First-principles data

At the HSE06 level, a (110)-oriented intermetallic Mg₄ScRh₅ surface (P4/mmm) (6.6 Å film) shows a workfunction of 4.31 eV.
At the r2SCAN level, YNi2Zn (Pmma) shows an electronic density of states near the Fermi level (within about 0.4 eV) of 0.671 states/eV per atom.
According to LDA, the (001) surface of Cr2ZrS4 (C2/m) (5.4 Å film) has a computed electronic band gap of 0.00 eV.
At the AM05 level, intermetallic Ba₂Mg₆Sn₃ (P31m) shows an electronic density of states near the Fermi level (within about 0.4 eV) of 0.382 states/eV per atom.
At the GAM level, a (100)-oriented intermetallic NiIn₃ surface (P4₂/mnm) (10.1 Å film) shows an electronic density of states near the Fermi level (within about 0.2 eV) of 0.559 states/eV per atom.
According to HSE06, Ta substituting for Nb in ilmenite-type LiNbO3 (R-3) (1 in 8) has a computed largest eigenvalue gap in the neighborhood of the Fermi level of 5.629 eV and a computed occupied-unoccupied gap of 5.629 eV. Experimentally, undoped LiNbO3 (R3c) has an optical gap of 3.85 eV (optical absorption).
At the LDA level, a neutral hydrogen vacancy (site 2 of 2) in KGeH₃ (Pmn2₁) (40-atom cell, from the pure elements) (remark: doubtful: it includes the strain energy of another functional's geometry) shows an E_f of 1.21 eV.
According to PBEsol, a (110) film of Ba3Ga2 (about 12 Å thick, with Ca for the outermost Ba) has a workfunction of 2.57 eV.
According to rev-vdW-DF2, a (001)-oriented IrPTe surface (Pbca) (18.3 Å film) (remark: doubtful: it includes the strain energy of another functional's geometry) has a surface energy per unit area of 0.93 J/m².
According to r2SCAN, a phosphorus dopant on a selenium site in cesium chromium selenide (CsCrSe₂) (R3̄m) (1 in 14) has a substitutional energy of 1.98 eV.
At the HSE06 level, a (110)-oriented intermetallic Zr₅Zn surface (P4/mmm) (4.5 Å film) (remark: doubtful: it includes the strain energy of another functional's geometry) shows a surface energy per unit area of 1.50 J/m².
According to rVV10, the (100) face of strontium cadmium oxide (Sr₂CdO₃) (Immm) (10.6 Å film) has an EA of 3.16 eV.
At the r2SCAN level, an indium dopant on a magnesium site (site 1 of 3) in intermetallic Mg₅YAg₆ (P2/m) (20% In) shows an electronic density of states near the Fermi level (within about 0.4 eV) of 0.262 states/eV per atom.
According to PBEsol+DMFT, a neutral iridium vacancy in intermetallic Ru₄Ir₄Co (I4/mmm) (27-atom cell) has a maximum dynamically screened moment of a d shell in the paramagnetic state of 0.538 μ_B and a largest instantaneous d-shell magnetic moment of 1.614 μ_B.
At the r2SCAN level, a (112̄0)-oriented Ac₂S₂Te surface (P3̄m1) (7.3 Å film) shows a surface energy per unit area of 0.73 J/m².
According to r2SCAN, Mo substituting for Ge in GeSb2Te4 (R3m) (1 in 4) (remark: doubtful: the moment doesn't fit the electron count, so bands are partly filled on this k-mesh) has a computed occupied-unoccupied gap of 0.000 eV.
According to r2SCAN, a cadmium dopant on a magnesium site in intermetallic Mg₂Rh (I4/mcm) (1 in 16) has a substitutional energy of 0.27 eV.
At the SevenNet-l3i5 (machine-learned potential) level, a neutral lead vacancy in intermetallic YbPb (P4/mmm) (32-atom cell, Pb-rich) shows an E_f of 1.27 eV.
At the PBEsol level, a (100)-oriented intermetallic Fe₂Co₂Ni surface (I4mm) (4.9 Å film) shows an electronic density of states near the Fermi level (within about 0.2 eV) of 1.223 states/eV per atom, a DOS spin polarization near EF of -67.78 % and a maximum local spin moment of 2.854 μ_B.
At the PBEsol level, HfIrCoAl (I-4m2) shows a bulk elastic modulus of 206 GPa.
According to SG4, a lead dopant on a gallium site in intermetallic MgLaPd₂Ga (I4̄m2) (1 in 5) has a substitutional energy of 0.63 eV.
At the HSE06 level, Se substituting for I (site 1 of 2) in RbKSr2I6 (R3) (1 in 18) shows a computed largest eigenvalue gap in the neighborhood of the Fermi level of 2.868 eV, a computed occupied-unoccupied gap of 1.669 eV, a total spin moment per cell of 1 μ_B and a maximum local spin moment of 0.770 μ_B.
At the r2SCAN level, zirconium titanium silicide (ZrTiSi) (I4/mmm) shows a computed electronic band gap of 0.00 eV.
At the PET-OMat-S (machine-learned potential) level, the (111) face of titanium gallium carbide (Ti₆Ga₂C) (Fm3̄m) (9.4 Å film) shows a surface energy per unit area of 1.67 J/m².